DFT results

lanthanum iridium gallium germanide La2Ir4GaGe3 (P-4m2, No. 115) / DFT-PBEsol / electronic DOS in a window of about ±0.2 eV centered on the Fermi energy 0.613 states/eV per atom
intermetallic PdPt3In4 (Im-3m, No. 229), +1.5% strain along [110], no Poisson relaxation / BLYP / electronic DOS in a window of about ±0.2 eV centered on the Fermi energy 0.377 states/eV per atom
intermetallic Ni2Cu2Al3 (I4mm, No. 107), +2.4% equibiaxial strain in (001), other strain components zero / rev-vdW-DF2 / electronic DOS in a window of about ±0.2 eV centered on the Fermi energy 0.346 states/eV per atom
platinum aluminum germanide Pt4Al5Ge (Cmmm, No. 65) / PBEsol+SOC / electronic DOS in a window of about ±0.2 eV centered on the Fermi energy 0.304 states/eV per atom
MnPb2NSb (P4/mmm, No. 123) / PBEsol+SOC (remark: not the ground state) / electronic DOS in a window of about ±0.2 eV centered on the Fermi energy 0.567 states/eV per atom / largest single-site spin moment (m_max) 3.715 μ_B / maximum absolute site-resolved orbital moment m_orb 0.010 μ_B
strontium rhodium cadmium nitride Sr2RhCdN (P4/mmm, No. 123), ε_[001] = -2%, uniaxial / DFT-HSE06 / electronic DOS in a window of about ±0.2 eV centered on the Fermi energy 0.255 states/eV per atom
fct PtFe, at 8 GPa / DFT-HSE06 / electronic DOS in a window of about ±0.2 eV centered on the Fermi energy 0.346 states/eV per atom / degree of spin polarisation around EF -42.37 % / largest single-site spin moment (m_max) 3.335 μ_B; vs experimental value: PtFe (P4/mmm): ordered moment = 2.8 μB (for Fe, by neutron diffraction, on a bulk sample)
intermetallic HgSc2Zr (P4/mmm, No. 123) / DFT-PBEsol / electronic DOS in a window of about ±0.2 eV centered on the Fermi energy 0.993 states/eV per atom / average vF 2.579 10⁵ m/s
TiSnTaS6 (P3m1), -0.5% uniaxial strain along [11-20] / N12 / electronic DOS in a window of about ±0.2 eV centered on the Fermi energy 0.315 states/eV per atom
TiNi5 (Cmmm), +1.5% biaxial strain in the (001) plane / DFT-HSE06 / electronic DOS in a window of about ±0.2 eV centered on the Fermi energy 0.490 states/eV per atom / E_strained − E_unstrained 4.119 meV/atom / mean in-plane normal stress in the tension-positive convention 3.650 GPa
CuAl2-type Mo2B, biaxially strained by +1.5% in the (100) plane / DFT-PBEsol / electronic DOS in a window of about ±0.2 eV centered on the Fermi energy 0.691 states/eV per atom / E_strained − E_unstrained 8.919 meV/atom / mean in-plane normal stress in the tension-positive convention 7.906 GPa
intermetallic Ba4Ni (Fdd2, No. 43) / SG4 / electronic DOS in a window of about ±0.2 eV centered on the Fermi energy 0.870 states/eV per atom
Ag3Ba2Se2Te2 (I4/mmm, No. 139) / vdW-DF3-opt2 / electronic DOS in a window of about ±0.2 eV centered on the Fermi energy 0.139 states/eV per atom
intermetallic TiMoCo3Al3 (P-4m2, No. 115) / DFT-PBEsol / electronic DOS in a window of about ±0.2 eV centered on the Fermi energy 0.699 states/eV per atom
MnCo4MgAl2 (Pmmm) / DFT-HSE06 (remark: doubtful: the cell isn't fully relaxed) / electronic DOS in a window of about ±0.2 eV centered on the Fermi energy 0.336 states/eV per atom / degree of spin polarisation around EF -25.15 % / largest single-site spin moment (m_max) 3.869 μ_B
BaNiPdP4 (I-4m2) / r2SCAN+rVV10 / electronic DOS in a window of about ±0.2 eV centered on the Fermi energy 0.356 states/eV per atom